DFT results

rhombohedral Ti4CN3 in R-3m, rhombohedral, +0.75% biaxial strain in the (0001) plane; DFT (LDA); electronic DOS in a window of about ±0.2 eV centered on the Fermi energy 0.366 states/eV per atom
trigonal Al2InP3 in P3m1, trigonal; DFT-PBEsol; volume per atom 22.0 Å³ per atom
trigonal GeSiCSn in P3m1, trigonal, -3% biaxial strain in the (0001) plane, other dimensions held; MACE-MPA-0 (machine-learned potential); E(ε) − E(0) 26.90 meV atom⁻¹; mean in-plane normal stress in the tension-positive convention -8.298 GPa
orthorhombic ordered Sc0.4In0.4Ga0.2N in Imm2, orthorhombic; DFT-PBEsol; volume per atom 11.5 Å³ per atom
monoclinic ordered Ge0.25Si0.75O2 in C2, monoclinic, -1% biaxial strain in the (001) plane; DFT-PBEsol; harmonic mean of the directional hole effective masses 2.411 m_0
rhombohedral Ti2NiFeO6 in R3, rhombohedral; PBE+U; lattice constant a 5.123 Å; length of lattice vector c 14.03 Å
trigonal ordered ZnS0.25Se0.25Te0.5 in P3m1, trigonal; PET-OMat-S (machine-learned potential); frequency of the lowest Γ-point optical mode (negative values denote imaginary frequencies) 34.03 1/cm
hexagonal diamond elemental silicon in P63/mmc, hexagonal; GFN1-xTB (tight binding); volume per atom 22.0 Å³ per atom; vs experiment: Si (Fd-3m): volume 20.02 Å³/atom (298 K, diffraction)
TiSi2O6 in C222, -0.75% biaxial strain in the (001) plane; DFT-PBEsol (remark: without LO-TO splitting); highest-frequency Γ mode without LO–TO splitting 1157 1/cm
tetragonal ordered EuCd0.5Zn0.5 in P4/mmm, tetragonal; DFT-PBEsol; largest local magnetic moment (spin contribution) 6.562 μ_B
Zr4HfO10 in R-3m, +2% biaxial strain in the (0001) plane, other dimensions held; PET-OMAD-S (machine-learned potential); E(ε) − E(0) 13.56 meV atom⁻¹; mean in-plane normal stress in the tension-positive convention 9.594 GPa
B1 indium mononitride, -0.75% biaxial strain in the (001) plane; GFN1-xTB (tight binding) (remark: without LO-TO splitting); highest-frequency Γ mode without LO–TO splitting 271 1/cm; vs experiment: InN (F-43m): highest zone-centre phonon 457 cm⁻¹ (film, Raman scattering)
orthorhombic AgCo in Cmmm, orthorhombic; WC; electronic DOS in a window of about ±0.2 eV centered on the Fermi energy 1.112 states/eV per atom; average electron speed at the Fermi level 3.245 10⁵ m/s; spin polarization ratio near the Fermi energy -73.99 %; largest local magnetic moment (spin contribution) 1.858 μ_B
monoclinic CSi3O8 in C2/m, monoclinic; GW (G₀W₀@PBEsol); calculated minimum direct band gap 5.316 eV
tetragonal Ni4Mn in I4/mmm, tetragonal; LAK; electronic DOS in a window of about ±0.2 eV centered on the Fermi energy 0.752 states/eV per atom; spin polarization ratio near the Fermi energy -63.57 %; largest local magnetic moment (spin contribution) 3.684 μ_B; vs experiment: Ni0.8Mn0.2 (alloy): ordered moment 0.98 μB (for Mn, 96 K, in 20 kOe field, neutron diffuse scattering)
PbGe3 in R3m; LAK; E_f 0.18 eV/atom
rhombohedral RuLaSr2O6 in R-3, rhombohedral, +3% biaxial strain in the (11-20) plane, other dimensions held; MACE-MPA-0 (machine-learned potential); E(ε) − E(0) 19.83 meV atom⁻¹; mean in-plane normal stress in the tension-positive convention 6.520 GPa
w-BN in P63mc, +1.5% uniaxial strain along [0001]; DFT (LDA); average lateral strain -0.078 %
alpha-CsCl in Pm-3m, at 1.5 GPa; HSE06@PBE; calculated minimum direct band gap 6.542 eV; vs experiment: CsCl (Pm-3m) at ambient pressure: band gap 8.3 eV
orthorhombic ordered PbS0.25Se0.25Te0.5 in Pmm2, orthorhombic; DFT (r2SCAN) (remark: doubtful); electron band mass 0.18 m_0
orthorhombic NiIrSi2 in Pmn21, orthorhombic; SevenNet-0 (machine-learned potential) (remark: doubtful: it relaxed to a cell whose proportions differ from the given one's by over 8%; without LO-TO splitting); highest-frequency Γ mode without LO–TO splitting 372 1/cm
cubic TiNbSnSrO6 in F-43m, cubic, +1.5% biaxial strain in the (001) plane; DFT-PBE; volume per atom 13.1 Å³ per atom
orthorhombic barium monosilicide (BaSi) in Cmcm, orthorhombic, at 0.5 GPa; SevenNet-l3i5 (machine-learned potential); volume per atom 31.4 Å³ per atom; vs experiment: BaSi (Cmcm) at ambient pressure: volume 30.97 Å³/atom (diffraction)
NiAs-type molybdenum mononitride, +3% uniaxial strain along [11-20]; DFT (LDA); electronic DOS in a window of about ±0.2 eV centered on the Fermi energy 0.475 states/eV per atom; average electron speed at the Fermi level 6.782 10⁵ m/s